Computed values

At the SCAN level, HgGeTeO6 [P312] shows a theoretical minimum vertical band gap of 1.869 eV.

At the PBEsol level, InAl2N2As [P3m1] shows a ΔEf of -0.76 eV atom⁻¹.

At the MACE-MPA-0 (machine-learned potential) level, EuS2 [P2_1/c] shows a cell volume per atom of 22.8 Å³/atom.

At the OFR2 level, NaRbLa2O4 [P-6m2] shows a cell volume per atom of 17.7 Å³/atom.

According to SevenNet-0 (machine-learned potential), Co21NiPt2 [Immm] (under 1.5 GPa) has a cell volume per atom of 11.2 Å³/atom.

At the PBEsol+SOC level, SrRuFeO6 [P-31c] (remark: doubtful: the cells may be in different spin or electronic states, so their differences needn't come from the stated change) shows a maximum site-projected spin moment of 0.001 μ_B.

According to PBEsol, Ag2InBS4 [I-4] has a directionally averaged hole effective mass (harmonic mean) of 0.705 mₑ.

According to r2SCAN+rVV10, RhSi4O10 [P4/ncc] has a net spin moment of 0.20 μB per atom.

According to optB86b-vdW, Sr2Pd3AuBi4 [P-4m2] (remark: doubtful: it includes the strain energy of another functional's geometry) has a ΔEf of -0.54 eV atom⁻¹.

According to HSE06, zinc blende GaN [F-43m] (uniaxial [110] strain of +0.8%) has a cell volume per atom of 11.4 Å³/atom. Experiment gives unstrained GaN (P63mc) a volume of 11.52 Å³/atom (diffraction).

At the PBEsol level, Nb2CrB6 [P6/mmm] (remark: without LO-TO splitting) shows a highest-frequency Γ mode without LO–TO splitting of 964 cm-1.

According to SCAN+rVV10, Sn2Ge3Si3 [Amm2] has a cell volume per atom of 24.2 Å³/atom.

According to PBEsol, ScAg2BiS4 [P2/m] has a k at 193 nm of 1.851.

According to PBEsol, RbKBrI [P4/mmm] (-0.8% biaxial strain in the (110) plane) has a cell volume per atom of 41.5 Å³/atom.

According to PBEsol, W3CrB4 [Imm2] (uniaxial [100] strain of -1.5%) has a D(E) averaged from about 0.2 eV below to about 0.2 eV above EF of 0.430 states/eV per atom, a ΔE vs. the undeformed cell of 3.359 meV atom⁻¹ and a uniaxial tensile stress (negative in compression) of -7.137 GPa.

According to r²SCAN, VAs [I4_1md] has a cell volume per atom of 15.0 Å³/atom.